DFT results

- Sr3ZnO4 (Pm-3m): PBEsol (remark: without LO-TO splitting) highest optical phonon frequency at Γ 354 cm-1
- HfTiIr2Si4 (Pm, No. 6), (001)-plane biaxial strain: +2%: PBEsol longest Si bond length in the first coordination shell 2.797 angstrom, (001) out-of-plane strain -2.315 %
- B2 YIr (Pm-3m, No. 221): LAK (remark: doubtful: the k-mesh, or the interpolation on it, may be too coarse) near-Fermi-level density of states (DOS, window half-width ≈ 0.2 eV) 0.189 states/eV per atom, average electron speed at the Fermi level 2.298 10⁵ m/s
- A-type Nd2O3: MACE-MPA-0 (machine-learned potential) volume 16 Å3/atom; vs experiment: Nd2O3 (P321): volume = 15.35 Å³/atom (diffraction)
- Cs4BaBr6 (R-3c, No. 167), uniaxial [11-20] strain of +1.2%: HSE06@PBE calculated energy gap 5.4 eV
- TiGeO4 (P-4m2, No. 115): HSE06 calculated minimum direct band gap 3.584 eV
- HfSnC2O8 (I-4m2, No. 119), at 1.5 gigapascals: PBEsol a 6.413 angstrom, cell length c 5.389 angstrom, volumetric mass density 6.731 g/cm³, mean nearest-neighbor separation 1.519 angstrom, mean bond length between the Sn site and its 8 nearest neighbours 2.143 angstrom
- α-Pt2Si, at 10 gigapascals: PBE basal-plane ρλ 17.21 10⁻¹⁶ Ω m², product of resistivity and electron mean free path along the c direction 6.161 10⁻¹⁶ Ω m²
- Ni (Fm-3m, No. 225): PBEsol volume 10 Å3/atom; vs experiment: volume = 10.94 Å³/atom (293 K, diffraction)
- CaGa5 (P-6m2): PBEsol volume 20 Å3/atom
- OsRuAs4 (P2/m, No. 10), uniaxial [001] strain of -1.5%: PBE frequency of the lowest Γ-point optical mode (negative values denote imaginary frequencies) 128.5 cm-1
- La4Y2O9 (C2/m, No. 12), (001)-plane biaxial strain: +3%: PBE longest La bond length in the first coordination shell 2.805 angstrom, (001) out-of-plane strain -3.914 %
- HfWTe8 (P422, No. 89), -2.25% (001) biaxial strain, out-of-plane dimension fixed: PBE near-Fermi-level density of states (DOS, window half-width ≈ 0.2 eV) 0.286 states/eV per atom, average of the two in-plane principal stresses (tension taken as positive) -2.394 GPa
- Hf4TiCN4 (R3m, No. 160), (10-10)-plane biaxial strain: -1.5%: SevenNet-0 (machine-learned potential) volume 11 Å3/atom
- Hg2InAs (P63/mmc), at 2 GPa: PBEsol (remark: doubtful) near-Fermi-level density of states (DOS, window half-width ≈ 0.2 eV) 0.253 states/eV per atom
- In2CO3 (P63/mcm): rSCAN volume 16 Å3/atom
- Fe6CoNi (P4/mmm), on the lattice of Fe6PtNi: PBE near-Fermi-level density of states (DOS, window half-width ≈ 0.2 eV) 0.831 states/eV per atom, spin polarization near the Fermi level -55.30 %, maximum atom-resolved spin moment 2.730 μ_B
- Nb3Mo3Co7 (R3m, No. 160), uniaxial [0001] strain of -1%: PBE volume 13 Å3/atom
- WMoN2 (P3m1, No. 156), P3m1 chemical order, 6% hetero-pairs: PBEsol volumetric mass density 12.91 g/cm³, mean nearest-neighbor separation 2.147 angstrom, a 2.833 angstrom, cell length c 22.78 angstrom
- B2 YCu: WC volume 20 Å3/atom
- PbHgF3 (R3c, No. 161): PBEsol volume 17 Å3/atom
- MgZrO3 (C2/m, No. 12): PBE volumetric mass density 4.111 g/cm³, mean nearest-neighbor separation 1.979 angstrom, a 12.99 angstrom, b 3.385 angstrom, cell length c 6.188 angstrom, conventional unit-cell parameter β 103.9 deg
- CrB-type CaSi: PBEsol near-Fermi-level density of states (DOS, window half-width ≈ 0.2 eV) 0.466 states/eV per atom
- cubic ThO2, +3.6% [001]/[110] shear strain: r2SCAN ΔE vs. the undeformed cell 4.490 meV per atom, shear stress 2.729 GPa
- NbWAl6 (P4/mmm, No. 123): LDA near-Fermi-level density of states (DOS, window half-width ≈ 0.2 eV) 0.453 states/eV per atom
- Sc5Al2N7 (C2/m, No. 12): PET-OMat-S (machine-learned potential) (remark: without LO-TO splitting) highest optical phonon frequency at Γ 685 cm-1
- Sc2ZrSiO7 (Cmc2_1, No. 36): rigid-ion Morse (force field) volume 12 Å3/atom
- WC-type MoN (P-6m2): LDA near-Fermi-level density of states (DOS, window half-width ≈ 0.2 eV) 0.543 states/eV per atom
- Sr2CaTi2O7 (I4mm, No. 107), (100)-plane biaxial strain: +2.25%: PBE calculated minimum direct band gap 2.128 eV
- NbW3S8 (P-6m2, No. 187), (0001)-plane biaxial strain: -2%: LDA volume 17 Å3/atom
- hexagonal BN: rev-vdW-DF2 (remark: doubtful) hole conductivity effective mass (directional harmonic mean) 0.981 mₑ
- CsTlI2 (P4/mmm, No. 123): MACE-MPA-0 (machine-learned potential) elastic stiffness constant C44 3.91 GPa, Hill-averaged Poisson ratio 0.294, isotropic aggregate V_P 1.927 km/s, aggregate shear-wave velocity V_S 1.041 km/s, elastic Debye temperature θ_D 97.58 K